Calculated properties

Sn2Pd3Ba in P6mm; r²SCAN; ρ_calc: 8.51 g/cm³; cohesive energy of the solid: 4.13 eV per atom; DOS at EF: 0.40 per eV per atom
CrMnKCl6 in Pc; PBE; formation energy: -1.27 eV per atom
CdZrF6 in Fm-3m, compare: mixture; PBEsol against the same mixture; PBEsol energy relative to the mixture of competing phases: 0.0 meV atom⁻¹
MnCs2Br5 in P4/mmm; r²SCAN+U+rVV10; calculated band gap Eg: 0.68 eV
CoAsTe in P2_1/c; PBEsol; formation energy: -0.32 eV per atom
GaZnTa in P4_122; r²SCAN; compression modulus: 173 GPa
VO(AsO4) (vanadyl arsenate) in P4/n; r²SCAN+U+rVV10; ρ_calc: 4.17 g/cm³; energy relative to competing phases: 8 meV atom⁻¹
Zr5Sn2S12 in P-3m1; PBE; ρ_calc: 3.36 g/cm³; energy relative to competing phases: 32 meV atom⁻¹; cohesive energy of the solid: 5.20 eV per atom
GeP (germanium phosphide) in Fm-3m; r²SCAN+rVV10; formation energy: 0.12 eV per atom; vs observed: GeP (C2/m): formation enthalpy = -21 kJ/mol, or -0.11 eV/atom (298.15 K)
RbPbI3 in Cmcm; r²SCAN+rVV10; ρ_calc: 5.21 g/cm³; energy relative to competing phases: 7 meV atom⁻¹; cohesive energy of the solid: 2.80 eV per atom
hexagonal manganese telluride, element: Mn; r²SCAN+U+V (U and V by linear response); largest atomic magnetic moment from r²SCAN+U+V: 4.62 μB
PbCd3Cs2 in P6_3/mmc; r²SCAN; ρ_calc: 6.27 g/cm³; energy relative to competing phases: 117 meV atom⁻¹; DOS at EF: 0.52 per eV per atom
Ru4Cu3O12 in Cmmm; r²SCAN; largest atom-resolved magnetic moment: 0.98 μB; spontaneous magnetization: 0.00 T; energy advantage of parallel spin alignment over the best alternative arrangement: -73 meV per magnetic atom
cubic perovskite BeRbF3; r²SCAN0; total magnetic moment per atom: 0.00 μB/atom
CuSrGe2O6 in C2/c; r²SCAN+rVV10; formation energy: -1.99 eV per atom
Pt3MgSr2 in R-3m; PBE; ρ_calc: 10.24 g/cm³; energy relative to competing phases: 33 meV atom⁻¹; cohesive energy of the solid: 4.35 eV per atom; DOS at EF: 0.33 per eV per atom
TaMn2N4 in Fd-3m; r²SCAN; formation energy: -0.68 eV per atom
TaCaB4 in P6/mmm; PBE; total magnetic moment per atom: 0.00 μB/atom
Al2LiRbSe4 in Pma2; HSEsol; formation energy: -1.17 eV per atom
LiTa2O6H in Pmn2_1; r²SCAN+rVV10; formation energy: -2.73 eV per atom
AgFeC2O6 in R-3; r²SCAN; formation energy: -1.31 eV per atom
YOs3B2 in P6/mmm; PBE; cell volume per atom: 13.5 A^3/atom
Cu2MgSm2 in P4/mbm; r²SCAN (remark: 4f moments left out); total magnetic moment per atom: 0.00 μB/atom
PtS (platinum(II) sulfide) in P4_2/mmc, treated as non-magnetic; r²SCAN; cell volume per atom: 18.7 A^3/atom; vs observed: PtS (P42/mmc): volume = 18.36 Å³/atom (diffraction)
YLuO2I2 in P4mm; PBEsol ΔSCF, scaled to measurement; energy of the first 4f→5d absorption band of Ce³⁺: 3.16 eV; Ce³⁺ 5d → 4f emission band position: 3.01 eV
HgAu2Se2 in C2/m; a learned potential, on a structure that the potential relaxed and DFT didn't; volume of the MLFF-optimized structure without DFT optimization: 24.39 A^3/atom; E_f (MLIP energy and geometry, not DFT-relaxed): -0.070 eV per atom; MLIP energy above competing phases (MLIP-relaxed structure, no DFT relaxation): 47 meV atom⁻¹
Sr2PCl in R-3m; r²SCAN+rVV10; ρ_calc: 3.40 g/cm³; energy relative to competing phases: -33 meV atom⁻¹; cohesive energy of the solid: 4.16 eV per atom
Mn2KF6 in Cm; r²SCAN+U; ρ_calc: 2.91 g/cm³
KLiN6 in C2/m; r²SCAN; ρ_calc: 1.86 g/cm³; energy relative to competing phases: 84 meV atom⁻¹; cohesive energy of the solid: 4.01 eV per atom
Mn2CaF6 in I4/mmm; r²SCAN+U; largest atom-resolved magnetic moment: 4.42 μB; spontaneous magnetization: 0.00 T; energy advantage of parallel spin alignment over the best alternative arrangement: -5 meV per magnetic atom
CuVF7 in Imma; r²SCAN+U; cell volume per atom: 14.1 A^3/atom
VLiCl3 in P6_322; PBE+U; cell volume per atom: 21.1 A^3/atom